crystal	space group	case	theory	remark	result	lab value
rutile ZnF<sub>2</sub>	-	-	DFT (r2SCAN)	-	highest phonon at Γ with LO-TO splitting 526 cm⁻¹	-
α-CuN<sub>3</sub>	-	geometry optimized with r2SCAN	hybrid DFT (HSE06)	on the structure from r²SCAN	electronic permittivity 4.45	-
1:2 ordered perovskite Nb<sub>2</sub>MgBa<sub>3</sub>O<sub>9</sub>	-	-	revPBE+D3	-	calculated least direct gap 3.08 eV	-
enargite-type Cu<sub>3</sub>PS<sub>4</sub>	-	-	vdW-DF2	-	formation energy -0.3 eV per atom	-
Ti<sub>5</sub>Sr<sub>2</sub>Ba<sub>3</sub>O<sub>15</sub>	No. 12	geometry optimized with r2SCAN	r2SCAN with independent particles and HSE06's gap, at long wavelengths	-	refractive index 2.28; birefringence 0.00185	Ba0.6Sr0.4TiO3 (alloy, Pm-3m): refractive index = 2.25 (film, at 800 nm, Mn-doped)
rock salt MgO	-	-	r2SCANh	-	isotropic shear modulus 139 GPa; isotropic Young's modulus 328 GPa; isotropic Poisson's ratio 0.181; elastic constant C11 320 GPa; elastic constant C12 96.7 GPa; elastic constant C13 96.7 GPa	shear modulus = 130.3 GPa (rock salt, single crystal, 300 K, Brillouin light scattering with XRD), Young's modulus = 310 GPa (ceramic, 298 K), Poisson's ratio = 0.173 (treated as isotropic solid), C11 = 286 GPa (periclase, single crystal, 298 K), C12 = 95.36 GPa (single crystal, 298 K)
CsSCN	No. 62	-	BEEF-vdW	-	longitudinal speed of sound 2.41 km/s; transverse speed of sound 1.19 km/s; Debye temperature 125 K	Debye temperature = 132 K (from elastic constants, from room-temperature ultrasonic elastic constants)
2H-AlN	-	-	r2SCAN+D3	-	lattice constant a 3.098 Å; lattice constant c 4.961 Å	a = 3.112, c = 4.982 Å (wurtzite)
perovskite MnEuO<sub>3</sub>	-	-	BEEF-vdW	-	lattice constant a 5.482 Å; lattice constant b 7.749 Å; lattice constant c 5.468 Å	a = 5.866, b = 7.448, c = 5.34 Å (diffraction, on the paper's own axes)
Mo	Im-3m	-	LAK	-	bulk modulus 249 GPa	bulk modulus = 263 GPa (bcc, polycrystal)
GdFe3(BO3)4	R32	-	HSEsol	-	lattice constant a 9.500 Å; lattice constant c 7.515 Å	a = 9.52, c = 7.544 Å (trigonal huntite type, single crystal, 293 K, hexagonal setting, single-crystal X-ray diffraction)
Bi<sub>2</sub>O<sub>2</sub>Se	No. 139	geometry optimized with r2SCAN	mBJ	-	calculated least direct gap 2.06 eV	-
hcp Lu	-	-	r2SCAN+D3	-	isotropic shear modulus 37.3 GPa; isotropic Young's modulus 89.5 GPa; isotropic Poisson's ratio 0.198; elastic constant C11 102 GPa; elastic constant C12 34.4 GPa; elastic constant C13 17.4 GPa	shear modulus = 27.1 GPa (hcp, 300 K), Young's modulus = 68.4 GPa (hcp, 300 K), Poisson's ratio = 0.27, C11 = 88.06 GPa (hcp, single crystal, 198 K), C12 = 32 GPa (single crystal), C13 = 28 GPa (single crystal, ultrasonic)
Fe2Mo3O8	P63mc	-	HSEsol	-	volume 11 Å³ per atom	volume = 11.20 Å³/atom (diffraction)
spinel Sc<sub>2</sub>CdS<sub>4</sub>	-	geometry optimized with r2SCAN	G0W0 from r2SCAN	-	calculated band gap 2.6 eV	band gap = 2.3 eV (spinel)
Cs2CuCl4	Pnma	-	hybrid DFT (HSE06)	-	lattice constant a 9.975 Å; lattice constant b 7.756 Å; lattice constant c 12.550 Å	a = 9.769, b = 7.607, c = 12.381 Å (diffraction, on the paper's own axes)
KAl3(SO4)2(OH)6	R-3m	-	HSEsol	-	elastic constant C33 71.6 GPa; elastic constant C44 44.2 GPa; elastic constant C66 73.2 GPa	-
rock salt PbTe	No. 225	-	revPBE+D3	-	formation energy -0.4 eV per atom	formation enthalpy = -73.2 kJ/mol (B1, 298 K)
OsCa<sub>3</sub>LiO<sub>6</sub>	No. 167	-	BLYP	-	calculated band gap 0.8 eV	-
Cs<sub>2</sub>SO<sub>4</sub>	No. 62	-	revPBE	-	highest phonon at Γ with LO-TO splitting 1081 cm⁻¹	-
orthorhombic Ag<sub>2</sub>SO<sub>4</sub>	No. 70	-	DFT (r2SCAN)	-	cohesive energy 3.85 eV per atom	-
NiO	No. 225	-	DFT-PBEsol	-	isotropic shear modulus 76.2 GPa; isotropic Young's modulus 205 GPa; isotropic Poisson's ratio 0.347; elastic constant C11 393 GPa; elastic constant C12 138 GPa; elastic constant C13 138 GPa	shear modulus = 84 GPa (298 K, fully dense), Young's modulus = 231.9 GPa (single crystal, 298 K), Poisson's ratio = 0.28 (single crystal, 298 K), C11 = 270 GPa, C12 = 125 GPa (298 K, ultrasonic)
fluorite-type LuH<sub>2</sub>	-	-	revPBE	-	longitudinal speed of sound 4.24 km/s; transverse speed of sound 2.52 km/s; Debye temperature 373 K	Debye temperature = 361 K
zinc blende AlP	-	-	revPBE	-	lattice constant a 5.535 Å	a = 5.451 Å (cubic)
hambergite (Be<sub>2</sub>BO<sub>4</sub>H)	-	-	HSEsol	-	static dielectric constant 5	-
EuVO4	I41/amd	-	HSEsol	-	formation energy -2.9 eV per atom	-
TlCuSe2	I-42d	-	B3LYP	-	lattice constant a 6.002 Å; lattice constant c 12.143 Å	a = 5.844, c = 11.65 Å (chalcopyrite, 298 K, low-temperature form)
zinc blende ZnS	-	-	optB88-vdW	-	TO phonon at Γ 265 cm⁻¹	zone-centre TO phonon = 271 cm⁻¹ (cubic, 298 K, Raman scattering)
TiBr<sub>2</sub>	No. 164	-	r2SCAN+U+rVV10	-	volume 27 Å³ per atom	-
IrS2	Pnma	-	DFT (r2SCAN)	-	cohesive energy 4.86 eV per atom	cohesive energy = 4.77 eV per atom
NiSO<sub>4</sub>·H<sub>2</sub>O	No. 15	-	PBE, Reuss's bound, as under hydrostatic pressure	-	bulk modulus 56 GPa	bulk modulus = 60 GPa (monoclinic kieserite type (alpha), high-pressure crystallography)
CsLiSO4	Pnma	-	PBE0	-	calculated least direct gap 7.75 eV	-